Simulation summary

Formula  Space group  Functional  Volume [Å³ per atom]  measured
Ti2W2N3  R-3m  r²SCAN  11  -
Li-Ga compound Li3Ga  No. 225  PBE  16  -
BaCaMn2O6 (barium calcium manganese oxide)  No. 159  r²SCAN  12  -
Sr3PCl3  Pm-3m  r2SCAN+rVV10  31  -
NaBaGaH6 (sodium barium gallium hydride)  No. 216  r²SCAN  13  -
KIF4 (potassium tetrafluoroiodate(III))  No. 140  r2SCAN+rVV10  18  -
Na-La-Zn-Sn compound NaLaZn2Sn2  No. 194  r²SCAN  24  -
BCa2N5  No. 166  PBE  16  -
ScFeH4 (scandium iron hydride)  No. 123  r²SCAN  7  -
Sr2FeOsO6 (strontium iron osmium oxide)  No. 123  r2SCAN+U  12  -
Sillén-type BaBiBrO2  -  r2SCAN+rVV10  23  -
Cs3Mn4Fe2Sb6  C2/m  r²SCAN  31  -
CaNiTi2O6 (calcium nickel titanium oxide)  No. 146  r2SCAN+U  11  -
Ba2UVO6 (barium uranium vanadium oxide)  No. 225  r2SCAN+U  15  -
Li3TcO4 (lithium technetium oxide)  No. 121  r²SCAN  11  -
Cl2I2Th  No. 24  PBE  57  -
Ca-Ni-In compound CaNiIn3  No. 62  r²SCAN  22  -
FeRhS4  P21/c  r²SCAN  14  -
CsLiCl2 (cesium lithium chloride)  No. 15  r2SCAN+rVV10  29  -
LaCrS3 (lanthanum chromium sulfide)  No. 62  r²SCAN  20  -
KPbLuF6 (potassium lead lutetium fluoride)  No. 159  PBE  14  -
Mn-Au compound MnAu2  No. 65  PBE  18  -
V2InC (vanadium indium carbide)  No. 194  r²SCAN  13  -
GdOF (gadolinium oxide fluoride)  No. 166  r²SCAN  14  -
CoPtI6 (cobalt platinum iodide)  No. 148  r2SCAN+U+rVV10  32  -
hexagonal samarium(III) phosphate  -  r²SCAN  15  SmPO4 (P21/c): volume = 11.76 Å³/atom (diffraction)
Ba2Be2HfO6  C2/m  r²SCAN  13  -
La2YScO6 (lanthanum yttrium scandium oxide)  No. 14  PBE  15  -
AsMn3Se2  No. 71  r²SCAN  19  -
Rb2HgPdCl6 (rubidium mercury palladium chloride)  No. 139  r2SCAN+rVV10  28  -
As3Fe3Ge4  No. 229  r²SCAN  14  -
TiCl2  P-3m1  HSE06  26  -